Computed values

Compound  Space group  Case  Method  Remark  Volume [Å³/atom]  measured
Na$_2$AgInP$_2$  P$\bar{4}$m2  -  PW91  -  21.9  -
KLaTi$_2$O$_6$  Amm2  pressurized to 4 GPa  SevenNet-0+D3(BJ) (machine-learned potential)  -  11.7  -
InAlO3  R-3c  -  r²SCAN  -  9.9  -
Li2TaNbO6  R3  -  GGA-PBE  -  10.8  -
trimolybdenum phosphide  I$\bar{4}$2m  uniaxially strained by -2.25% along [001]  PET-OMat-S (machine-learned potential)  -  14.5  unstrained Mo3P (I-42m): volume = 14.46 Å³/atom (173 K, diffraction)
SrInVO$_4$  I4mm  pressurized to 2.5 GPa  r²SCAN  doubtful: the cells may be in different spin or electronic states, so their differences needn't come from the stated change  12.9  -
ordered InTe$_{0.5}$Se$_{0.25}$S$_{0.25}$  P3m1  P3m1 site ordering, fraction of unlike pairs = 12%  PBE+D3(BJ)  -  31.2  -
ZnSn$_5$O$_6$  Cm  pressurized to 10 GPa  PBE+D3(BJ)  -  14.4  -
In$_2$GaSbAs$_2$  P3m1  uniaxially strained by +1.6% along [0001]  GGA-PBEsol  -  28.7  -
Fe6SnGe2Si3  P3m1  -  PET-OMat-S (machine-learned potential)  -  14.1  -
rhombohedral barium titanium oxide  -  under biaxial strain of +1.6% in the (0001) plane  GGA-PBE  -  13.9  unstrained BaTiO3 (R3m): volume = 12.83 Å³/atom (diffraction)
Te$_3$SeO$_{12}$  P4/m  pressurized to 10 GPa  MACE-MPA-0 (machine-learned potential)  -  12.1  -